Task: estimate the r²SCAN result for Mg₂Rh₄Pt₂B (space group I4/mmm, No. 139).
Answer: atomic volume 14.0 A^3/atom

Q: What does r²SCAN give for ordered Mg₂Ge₀.₅Si₀.₅ (space group P4/mmm, No. 123)?
A: The atomic volume is 21.4 A^3/atom.

Task: estimate the r²SCAN result for YAgSn (space group P4/nmm, No. 129).
Answer: atomic volume 24.1 A^3/atom

Q: What does r²SCAN give for Ni₂CuAl (space group P4/mmm, No. 123)?
A: The atomic volume is 11.2 A^3/atom.

Task: estimate the r2SCAN+rVV10 result for Cs₅AtCl₄ (space group I4/m, No. 87).
Answer: atomic volume 45.3 A^3/atom

Task: estimate the r²SCAN result for Zr₆NiIr₅ (space group Immm, No. 71).
Answer: atomic volume 17.6 A^3/atom

Task: estimate the r²SCAN result for FrNa₂NbO₄ (space group I-42m, No. 121).
Answer: atomic volume 18.5 A^3/atom

Q: What does r2SCAN+rVV10 give for NaUCl₄ (space group C2/m, No. 12)?
A: The atomic volume is 28.2 A^3/atom.

Q: What does r²SCAN give for CaYMg₂ (space group Fm-3m, No. 225)?
A: The atomic volume is 29.3 A^3/atom.

Q: What does r²SCAN give for Ca2TiPt3Si4 (space group P-4m2)?
A: The atomic volume is 17.8 A^3/atom.

Task: estimate the r²SCAN result for Mg4Ag3Ga (space group P4/mmm).
Answer: atomic volume 18.1 A^3/atom

Task: estimate the r²SCAN result for Sr₃Sn₂ (space group P4₃2₁2, No. 96).
Answer: atomic volume 35.3 A^3/atom

Q: What does r²SCAN give for Ca₂AlSi (space group Amm2, No. 38)?
A: The atomic volume is 26.0 A^3/atom.

Task: estimate the r²SCAN result for Sc₅CSe₅ (space group C2/m, No. 12).
Answer: atomic volume 20.3 A^3/atom

Task: estimate the r2SCAN+U result for Ag₃PuBr₇ (space group Cm, No. 8).
Answer: atomic volume 34.6 A^3/atom

Task: estimate the r²SCAN result for Yb₄AmO(BO₃)₃ (space group Cm, No. 8).
Answer: atomic volume 12.9 A^3/atom

Task: estimate the r²SCAN result for Ho₂Fe₁₇C₃ (space group R-3m, No. 166).
Answer: atomic volume 12.4 A^3/atom

Task: estimate the r²SCAN result for ZnGaAl₂ (space group P4/mmm, No. 123).
Answer: atomic volume 15.8 A^3/atom

Task: estimate the r2SCAN+rVV10 result for Rb₃Ce₂PuTe₆ (space group C2/m, No. 12).
Answer: atomic volume 39.4 A^3/atom

Task: estimate the r²SCAN result for ordered TaMnIrGa₀.₅Al₀.₅ (space group P-4m2, No. 115).
Answer: atomic volume 14.1 A^3/atom

Task: estimate the r²SCAN result for BaAg3As2 (space group C2/m).
Answer: atomic volume 22.7 A^3/atom

Task: estimate the r²SCAN result for Sr2TbCu2GaO7 (space group Ima2).
Answer: atomic volume 12.9 A^3/atom

Q: What does r²SCAN give for YCo2Sn2 (space group P21/m)?
A: The atomic volume is 19.4 A^3/atom.

Task: estimate the r²SCAN result for Li₃DyY₂S₆ (space group C2/m, No. 12).
Answer: atomic volume 20.4 A^3/atom

Task: estimate the r2SCAN+rVV10 result for Zr2Te4O11Cl2 (space group P-1).
Answer: atomic volume 16.8 A^3/atom
In the lab, it shows a volume of 16.95 Å³/atom (100 K, diffraction).

Q: What does r2SCAN+rVV10 give for La₃Te₂S₂ (space group C2/m, No. 12)?
A: The atomic volume is 34.4 A^3/atom.

Q: What does r²SCAN give for Ca₃AgGa₂ (space group P4/mmm, No. 123)?
A: The atomic volume is 24.5 A^3/atom.

Task: estimate the r²SCAN result for Na₄Ho₃BiO₈ (space group R-3m, No. 166).
Answer: atomic volume 13.9 A^3/atom

Q: What does r²SCAN give for Ta₃Co₃C (space group Fd-3m, No. 227)?
A: The atomic volume is 12.9 A^3/atom.

Task: estimate the r²SCAN result for Sr₂OClF (space group C2/m, No. 12).
Answer: atomic volume 22.2 A^3/atom

Q: What does r²SCAN give for dithallium chromate (space group Pnma, No. 62)?
A: The atomic volume is 18.0 A^3/atom.
Measurements on it find a volume of 17.92 Å³/atom (diffraction).

Task: estimate the r²SCAN result for CaRh₄Sn₆ (space group I-42m, No. 121).
Answer: atomic volume 21.2 A^3/atom